DFT results

formula, symmetry, observed, theory, result
Y3Te2S2, "C2/m, No. 12", -, r2SCAN, "signed spin polarisation of the current (majority +, minority −) 0.00 %; smallest unscreened plasma frequency for any polarisation direction 2.19 eV; largest principal plasma frequency 3.69 eV; resistivity–mean free path product 36.7 10⁻¹⁶ Ω m²; product of bulk resistivity and mean free path along the most favourable axis 22.8 10⁻¹⁶ Ω m²; resistivity scaling figure of merit ρ0 × λ (worst axis) 60.0 10⁻¹⁶ Ω m²"
IrBi3, "Pnma, No. 62", -, r2SCAN+D4, "signed spin polarisation of the current (majority +, minority −) 0.00 %; √⟨v_F²⟩ 3.94 10⁵ m/s; smallest unscreened plasma frequency for any polarisation direction 2.25 eV; largest principal plasma frequency 3.57 eV; resistivity–mean free path product 25.8 10⁻¹⁶ Ω m²; product of bulk resistivity and mean free path along the most favourable axis 17.1 10⁻¹⁶ Ω m²"
Ge2Sb2S5, P-3m1, -, r2SCAN+rVV10, "signed spin polarisation of the current (majority +, minority −) 0.00 %; √⟨v_F²⟩ 2.18 10⁵ m/s; smallest unscreened plasma frequency for any polarisation direction 0.69 eV; resistivity–mean free path product 163.7 10⁻¹⁶ Ω m²; product of bulk resistivity and mean free path along the most favourable axis 146.8 10⁻¹⁶ Ω m²; resistivity scaling figure of merit ρ0 × λ (worst axis) 212.6 10⁻¹⁶ Ω m²"
ZrRhCu2, I4/mmm, -, r2SCAN+rVV10, "signed spin polarisation of the current (majority +, minority −) 0.00 %; √⟨v_F²⟩ 6.05 10⁵ m/s; smallest unscreened plasma frequency for any polarisation direction 3.83 eV; resistivity–mean free path product 15.1 10⁻¹⁶ Ω m²; product of bulk resistivity and mean free path along the most favourable axis 13.0 10⁻¹⁶ Ω m²; resistivity scaling figure of merit ρ0 × λ (worst axis) 22.1 10⁻¹⁶ Ω m²"
TaNb2B6, "P6/mmm, No. 191", -, r2SCAN+rVV10, "signed spin polarisation of the current (majority +, minority −) 0.00 %; √⟨v_F²⟩ 8.56 10⁵ m/s; smallest unscreened plasma frequency for any polarisation direction 7.72 eV; resistivity–mean free path product 6.6 10⁻¹⁶ Ω m²; product of bulk resistivity and mean free path along the most favourable axis 6.1 10⁻¹⁶ Ω m²; resistivity scaling figure of merit ρ0 × λ (worst axis) 7.8 10⁻¹⁶ Ω m²"
CuAl, "Pm-3m, No. 221", -, r2SCAN, "signed spin polarisation of the current (majority +, minority −) 0.00 %; smallest unscreened plasma frequency for any polarisation direction 7.30 eV; largest principal plasma frequency 7.30 eV; resistivity–mean free path product 10.0 10⁻¹⁶ Ω m²; product of bulk resistivity and mean free path along the most favourable axis 10.0 10⁻¹⁶ Ω m²; resistivity scaling figure of merit ρ0 × λ (worst axis) 10.0 10⁻¹⁶ Ω m²"
ordered Hf0.75Ti0.25C, "Pm-3m, No. 221", -, r2SCAN, "signed spin polarisation of the current (majority +, minority −) 0.00 %; smallest unscreened plasma frequency for any polarisation direction 3.37 eV; largest principal plasma frequency 3.37 eV; resistivity–mean free path product 30.7 10⁻¹⁶ Ω m²; product of bulk resistivity and mean free path along the most favourable axis 30.7 10⁻¹⁶ Ω m²; resistivity scaling figure of merit ρ0 × λ (worst axis) 30.7 10⁻¹⁶ Ω m²"
Y4ZnSi3, "Pmm2, No. 25", -, r2SCAN, "signed spin polarisation of the current (majority +, minority −) 54 %; smallest unscreened plasma frequency for any polarisation direction 1.69 eV; largest principal plasma frequency 3.75 eV; resistivity–mean free path product 27.1 10⁻¹⁶ Ω m²; product of bulk resistivity and mean free path along the most favourable axis 13.5 10⁻¹⁶ Ω m²; resistivity scaling figure of merit ρ0 × λ (worst axis) 68.2 10⁻¹⁶ Ω m²"
Li2SrMg2, "R-3m, No. 166", -, r2SCAN, "signed spin polarisation of the current (majority +, minority −) 0.00 %; smallest unscreened plasma frequency for any polarisation direction 3.50 eV; largest principal plasma frequency 4.86 eV; resistivity–mean free path product 16.5 10⁻¹⁶ Ω m²; product of bulk resistivity and mean free path along the most favourable axis 14.0 10⁻¹⁶ Ω m²; resistivity scaling figure of merit ρ0 × λ (worst axis) 25.5 10⁻¹⁶ Ω m²"
Ta2Ge, "Pnma, No. 62", -, r2SCAN, "signed spin polarisation of the current (majority +, minority −) 0.00 %; smallest unscreened plasma frequency for any polarisation direction 2.64 eV; largest principal plasma frequency 3.62 eV; resistivity–mean free path product 22.5 10⁻¹⁶ Ω m²; product of bulk resistivity and mean free path along the most favourable axis 19.2 10⁻¹⁶ Ω m²; resistivity scaling figure of merit ρ0 × λ (worst axis) 32.4 10⁻¹⁶ Ω m²"
Co2AsTe2, P63/mmc, -, r2SCAN+rVV10, "signed spin polarisation of the current (majority +, minority −) 0.00 %; √⟨v_F²⟩ 4.54 10⁵ m/s; smallest unscreened plasma frequency for any polarisation direction 2.35 eV; resistivity–mean free path product 17.1 10⁻¹⁶ Ω m²; product of bulk resistivity and mean free path along the most favourable axis 13.4 10⁻¹⁶ Ω m²; resistivity scaling figure of merit ρ0 × λ (worst axis) 39.2 10⁻¹⁶ Ω m²"
Rb2Bi2O5, "P4/mmm, No. 123", -, r2SCAN+rVV10, "signed spin polarisation of the current (majority +, minority −) 0.00 %; √⟨v_F²⟩ 10.25 10⁵ m/s; smallest unscreened plasma frequency for any polarisation direction 0.71 eV; resistivity–mean free path product 28.5 10⁻¹⁶ Ω m²; product of bulk resistivity and mean free path along the most favourable axis 19.1 10⁻¹⁶ Ω m²; Drude plasma frequency for E ∥ a 5.12 eV"
Ba3As4O12, "Im-3m, No. 229", -, r2SCAN, "signed spin polarisation of the current (majority +, minority −) 0.00 %; smallest unscreened plasma frequency for any polarisation direction 3.62 eV; largest principal plasma frequency 3.62 eV; resistivity–mean free path product 36.1 10⁻¹⁶ Ω m²; product of bulk resistivity and mean free path along the most favourable axis 36.1 10⁻¹⁶ Ω m²; resistivity scaling figure of merit ρ0 × λ (worst axis) 36.1 10⁻¹⁶ Ω m²"
SrGaGe, P63/mmc, -, r2SCAN+rVV10, "signed spin polarisation of the current (majority +, minority −) 0.00 %; √⟨v_F²⟩ 4.75 10⁵ m/s; smallest unscreened plasma frequency for any polarisation direction 2.42 eV; resistivity–mean free path product 30.5 10⁻¹⁶ Ω m²; product of bulk resistivity and mean free path along the most favourable axis 22.8 10⁻¹⁶ Ω m²; resistivity scaling figure of merit ρ0 × λ (worst axis) 36.8 10⁻¹⁶ Ω m²"
Hf4SiN2, Cmcm, -, r2SCAN, "signed spin polarisation of the current (majority +, minority −) 0.00 %; smallest unscreened plasma frequency for any polarisation direction 2.06 eV; largest principal plasma frequency 3.57 eV; resistivity–mean free path product 22.6 10⁻¹⁶ Ω m²; product of bulk resistivity and mean free path along the most favourable axis 15.2 10⁻¹⁶ Ω m²; resistivity scaling figure of merit ρ0 × λ (worst axis) 38.2 10⁻¹⁶ Ω m²"
NbWNi6, "P4/mmm, No. 123", -, r2SCAN, "signed spin polarisation of the current (majority +, minority −) 0.00 %; smallest unscreened plasma frequency for any polarisation direction 2.77 eV; largest principal plasma frequency 4.66 eV; resistivity–mean free path product 12.6 10⁻¹⁶ Ω m²; product of bulk resistivity and mean free path along the most favourable axis 9.9 10⁻¹⁶ Ω m²; resistivity scaling figure of merit ρ0 × λ (worst axis) 27.4 10⁻¹⁶ Ω m²"
In2SbTe, P4/mmm, -, r2SCAN, "signed spin polarisation of the current (majority +, minority −) 0.00 %; smallest unscreened plasma frequency for any polarisation direction 5.68 eV; largest principal plasma frequency 6.03 eV; resistivity–mean free path product 16.4 10⁻¹⁶ Ω m²; product of bulk resistivity and mean free path along the most favourable axis 15.4 10⁻¹⁶ Ω m²; resistivity scaling figure of merit ρ0 × λ (worst axis) 18.9 10⁻¹⁶ Ω m²"
TaNiPt2, "I4/mmm, No. 139", -, r2SCAN, "signed spin polarisation of the current (majority +, minority −) 0.00 %; smallest unscreened plasma frequency for any polarisation direction 4.39 eV; largest principal plasma frequency 4.91 eV; resistivity–mean free path product 13.2 10⁻¹⁶ Ω m²; product of bulk resistivity and mean free path along the most favourable axis 11.1 10⁻¹⁶ Ω m²; resistivity scaling figure of merit ρ0 × λ (worst axis) 14.6 10⁻¹⁶ Ω m²"
SrNiAs2, Cmcm, -, r2SCAN, "signed spin polarisation of the current (majority +, minority −) 0.00 %; smallest unscreened plasma frequency for any polarisation direction 2.27 eV; largest principal plasma frequency 4.73 eV; resistivity–mean free path product 21.0 10⁻¹⁶ Ω m²; product of bulk resistivity and mean free path along the most favourable axis 15.0 10⁻¹⁶ Ω m²; resistivity scaling figure of merit ρ0 × λ (worst axis) 51.4 10⁻¹⁶ Ω m²"
Nb2InC MAX phase, -, -, r2SCAN, "signed spin polarisation of the current (majority +, minority −) 0.00 %; smallest unscreened plasma frequency for any polarisation direction 3.04 eV; largest principal plasma frequency 4.66 eV; resistivity–mean free path product 15.0 10⁻¹⁶ Ω m²; product of bulk resistivity and mean free path along the most favourable axis 12.7 10⁻¹⁶ Ω m²; resistivity scaling figure of merit ρ0 × λ (worst axis) 23.7 10⁻¹⁶ Ω m²"
Ba3HgTl, "Cmcm, No. 63", -, r2SCAN+rVV10, "signed spin polarisation of the current (majority +, minority −) 0.00 %; √⟨v_F²⟩ 4.16 10⁵ m/s; smallest unscreened plasma frequency for any polarisation direction 1.73 eV; resistivity–mean free path product 31.6 10⁻¹⁶ Ω m²; product of bulk resistivity and mean free path along the most favourable axis 23.7 10⁻¹⁶ Ω m²; resistivity scaling figure of merit ρ0 × λ (worst axis) 83.3 10⁻¹⁶ Ω m²"
Hf3Rh, "Cmcm, No. 63", -, r2SCAN, "signed spin polarisation of the current (majority +, minority −) 0.00 %; smallest unscreened plasma frequency for any polarisation direction 2.47 eV; largest principal plasma frequency 3.26 eV; resistivity–mean free path product 15.8 10⁻¹⁶ Ω m²; product of bulk resistivity and mean free path along the most favourable axis 12.5 10⁻¹⁶ Ω m²; resistivity scaling figure of merit ρ0 × λ (worst axis) 18.9 10⁻¹⁶ Ω m²"
Y4CN, Imma, -, r2SCAN, "signed spin polarisation of the current (majority +, minority −) 0.00 %; smallest unscreened plasma frequency for any polarisation direction 2.54 eV; largest principal plasma frequency 2.64 eV; resistivity–mean free path product 23.1 10⁻¹⁶ Ω m²; product of bulk resistivity and mean free path along the most favourable axis 21.3 10⁻¹⁶ Ω m²; resistivity scaling figure of merit ρ0 × λ (worst axis) 24.8 10⁻¹⁶ Ω m²"
YB6, "Pm-3m, No. 221", -, r2SCAN, "signed spin polarisation of the current (majority +, minority −) 0.00 %; smallest unscreened plasma frequency for any polarisation direction 5.90 eV; largest principal plasma frequency 5.90 eV; resistivity–mean free path product 15.7 10⁻¹⁶ Ω m²; product of bulk resistivity and mean free path along the most favourable axis 15.7 10⁻¹⁶ Ω m²; resistivity scaling figure of merit ρ0 × λ (worst axis) 15.7 10⁻¹⁶ Ω m²"
Mg2Pd3Au, "Cmmm, No. 65", -, r2SCAN, "signed spin polarisation of the current (majority +, minority −) 0.00 %; smallest unscreened plasma frequency for any polarisation direction 5.27 eV; largest principal plasma frequency 6.87 eV; resistivity–mean free path product 13.5 10⁻¹⁶ Ω m²; product of bulk resistivity and mean free path along the most favourable axis 10.8 10⁻¹⁶ Ω m²; resistivity scaling figure of merit ρ0 × λ (worst axis) 16.5 10⁻¹⁶ Ω m²"
Li2In2Sn, P-3m1, -, r2SCAN+rVV10, "signed spin polarisation of the current (majority +, minority −) 0.00 %; √⟨v_F²⟩ 10.52 10⁵ m/s; smallest unscreened plasma frequency for any polarisation direction 6.38 eV; resistivity–mean free path product 12.7 10⁻¹⁶ Ω m²; product of bulk resistivity and mean free path along the most favourable axis 12.3 10⁻¹⁶ Ω m²; resistivity scaling figure of merit ρ0 × λ (worst axis) 13.6 10⁻¹⁶ Ω m²"
hcp Ru, "P63/mmc, No. 194", "Ru (P63/mmc): product of resistivity and mean free path = 5.06 10⁻¹⁶ Ω m² (film, by Fuchs' model, Fuchs-Sondheimer fit of resistivity against thickness)", r2SCAN, "signed spin polarisation of the current (majority +, minority −) 0.00 %; smallest unscreened plasma frequency for any polarisation direction 8.60 eV; largest principal plasma frequency 9.72 eV; resistivity–mean free path product 4.6 10⁻¹⁶ Ω m²; product of bulk resistivity and mean free path along the most favourable axis 3.8 10⁻¹⁶ Ω m²; resistivity scaling figure of merit ρ0 × λ (worst axis) 5.1 10⁻¹⁶ Ω m²"
2H Cu3Al martensite, -, -, r2SCAN, "signed spin polarisation of the current (majority +, minority −) 0.00 %; smallest unscreened plasma frequency for any polarisation direction 7.36 eV; largest principal plasma frequency 8.94 eV; resistivity–mean free path product 7.9 10⁻¹⁶ Ω m²; product of bulk resistivity and mean free path along the most favourable axis 6.8 10⁻¹⁶ Ω m²; resistivity scaling figure of merit ρ0 × λ (worst axis) 9.2 10⁻¹⁶ Ω m²"
Sc2Pt, "Pnma, No. 62", -, r2SCAN, "signed spin polarisation of the current (majority +, minority −) 0.00 %; smallest unscreened plasma frequency for any polarisation direction 1.62 eV; largest principal plasma frequency 2.50 eV; resistivity–mean free path product 21.7 10⁻¹⁶ Ω m²; product of bulk resistivity and mean free path along the most favourable axis 16.5 10⁻¹⁶ Ω m²; resistivity scaling figure of merit ρ0 × λ (worst axis) 36.0 10⁻¹⁶ Ω m²"
Bi3Se2S2, "C2/m, No. 12", -, r2SCAN+rVV10, "signed spin polarisation of the current (majority +, minority −) 0.00 %; √⟨v_F²⟩ 5.22 10⁵ m/s; smallest unscreened plasma frequency for any polarisation direction 1.43 eV; resistivity–mean free path product 31.3 10⁻¹⁶ Ω m²; product of bulk resistivity and mean free path along the most favourable axis 16.0 10⁻¹⁶ Ω m²; resistivity scaling figure of merit ρ0 × λ (worst axis) 100.8 10⁻¹⁶ Ω m²"
Y4PtIn, "F-43m, No. 216", -, r2SCAN, "signed spin polarisation of the current (majority +, minority −) 0.00 %; smallest unscreened plasma frequency for any polarisation direction 1.46 eV; largest principal plasma frequency 1.46 eV; resistivity–mean free path product 39.6 10⁻¹⁶ Ω m²; product of bulk resistivity and mean free path along the most favourable axis 39.6 10⁻¹⁶ Ω m²; resistivity scaling figure of merit ρ0 × λ (worst axis) 39.6 10⁻¹⁶ Ω m²"
Co2Pt3, "I4/mmm, No. 139", -, r2SCAN, "signed spin polarisation of the current (majority +, minority −) 42 %; smallest unscreened plasma frequency for any polarisation direction 5.12 eV; largest principal plasma frequency 7.23 eV; resistivity–mean free path product 7.8 10⁻¹⁶ Ω m²; product of bulk resistivity and mean free path along the most favourable axis 6.3 10⁻¹⁶ Ω m²; resistivity scaling figure of merit ρ0 × λ (worst axis) 15.0 10⁻¹⁶ Ω m²"